MACE-MPA-0+D3(BJ) (machine-learned potential) predicts that GeSSe in P3m1, #156 has a volume of 21.0 Å³/atom. r²SCAN predicts that a 2D slab of Hf3Zr2S10 (uniaxial strain of +0.5% parallel to the shortest primitive vector) (remark: doubtful) has an electron effective mass of 0.55 m_e. PET-OMAD-S (machine-learned potential) predicts that Sn4C3Ge in P3m1, #156 (remark: doubtful: it includes the strain energy of another functional's geometry) has a formation energy of 0.72 eV/atom. As measured, BaFCl (P4/nmm) has a C11 of 71.9 GPa (sound velocities), a C12 of 28.2 GPa (sound velocities), a C13 of 31.9 GPa (sound velocities) and a C33 of 65.6 GPa (sound velocities). SevenNet-l3i5 (machine-learned potential) gives matlockite-type BaFCl in P4/nmm a shear modulus (Hill average) of 15.68 GPa, a Young's modulus (Hill average) of 41.31 GPa, an elastic constant C11 of 64.39 GPa, an elastic constant C12 of 19.54 GPa, an elastic constant C13 of 30.03 GPa and an elastic constant C33 of 51.66 GPa.